DFT results

## orthorhombic AlB4P5 in Imm2, No. 44
HSE06 hybrid DFT results
calculated smallest direct gap: 1.180 eV

## tetragonal NbVO5 in P4/nmm, No. 129
sX-LDA results
calculated smallest direct gap: 2.959 eV

## PS2 in P42nm
optB88-vdW results
calculated smallest direct gap: 0.659 eV

## triclinic C6H2B2Cl2Te4 in P-1, No. 2, at 2 GPa
HSE06+D3 results
calculated smallest direct gap: 2.749 eV
direction-averaged hole mass m_h (harmonic mean): 1.015 m₀

## hexagonal Ba2SrI6 in P-62m, No. 189, +1.6% uniaxial strain along [11-20], other dimensions held
HSE06 hybrid DFT results
calculated smallest direct gap: 3.797 eV
E_strained − E_unstrained: 1.068 meV per atom
uniaxial tensile stress (negative in compression): 0.541 GPa

## monoclinic C4H4O2 in P2_1, No. 4
HSE06+D3 results
calculated smallest direct gap: 5.047 eV

## tetragonal C2ZnN2 in I-42d, No. 122, at 8 GPa
rVV10 results
calculated smallest direct gap: 4.596 eV

## monoclinic Rb2SrSn2S4 in C2/m, No. 12, -1% biaxial strain in the (001) plane
GW (G0W0 from HSE06) results
calculated smallest direct gap: 2.007 eV

## In5NPSb3 in Cm
r²SCANh results
remark: doubtful
calculated smallest direct gap: 0.235 eV

## monoclinic C18H12N2O2 in C2, No. 5
r²SCAN+D3(BJ) results
calculated smallest direct gap: 3.087 eV

## monoclinic Sr2NiPdS4 in C2/m, No. 12
HSE06 hybrid DFT results
calculated smallest direct gap: 1.731 eV

## monoclinic Sn7STe6 in C2/m, No. 12
HSE06 hybrid DFT results
calculated smallest direct gap: 0.200 eV

## rhombohedral Al4C3 in R-3m, +2.4% shear strain between [1-100] and [11-20]
HSE06 hybrid DFT results
calculated smallest direct gap: 2.854 eV
direction-averaged hole mass m_h (harmonic mean): 0.702 m₀
E_strained − E_unstrained: 2.335 meV per atom
shearing stress: 2.740 GPa

## Cs2SeS2 in Cmc21, -2% uniaxial strain along [001]
HSE06 hybrid DFT results
calculated smallest direct gap: 2.244 eV
direction-averaged hole mass m_h (harmonic mean): 3.774 m₀

## CuCd2AlTe4 in I-42m
DFT-LDA results
calculated smallest direct gap: 0.830 eV

## monoclinic C2H12N12O4 in C2/c, No. 15
DD-r²SCANH results
calculated smallest direct gap: 5.104 eV

## double perovskite Sr2AlTaO6 in Fm-3m, -2% uniaxial strain along [110]
HSE06 hybrid DFT results
calculated smallest direct gap: 4.683 eV
median energy of optical transitions: 10.74 eV

## trigonal silver gallium oxide in P3m1, No. 156
HSE06 hybrid DFT results
calculated smallest direct gap: 2.799 eV
direction-averaged hole mass m_h (harmonic mean): 2.382 m₀
experimental value: AgGaO2 (β, cristobalite structure, Pna21): band gap = 2.18 eV

## 4H-tin(IV) sulfide
rev-vdW-DF2 results
calculated smallest direct gap: 1.330 eV
experimental value: SnS2 (P-3m1): smallest direct gap = 2.88 eV (optical measurement)

## triclinic potassium hydrogen carbonate in P-1, No. 2
HSEsol results
calculated smallest direct gap: 7.174 eV

## orthorhombic SrSn3Ti4O12 in Amm2, No. 38, -1% uniaxial strain along [010]
M06-SX results
calculated smallest direct gap: 2.835 eV

## triclinic CsB3S5 in P1, No. 1, +3% uniaxial strain along [100], other dimensions held
DFT-LDA results
calculated smallest direct gap: 2.496 eV

## rhombohedral cesium lead trifluoride
HSE06@PBE results
calculated smallest direct gap: 4.633 eV

## orthorhombic Li8SnGeO8 in Amm2, No. 38
GW (G0W0 from r²SCAN) results
calculated smallest direct gap: 6.071 eV